First-principles data

We ran PBE on InF₃ (Pm3̄m, #221) and found that its volume is 18 Å³ per atom. As measured, InF3 (R-3c) has a volume of 15.19 Å³/atom (diffraction).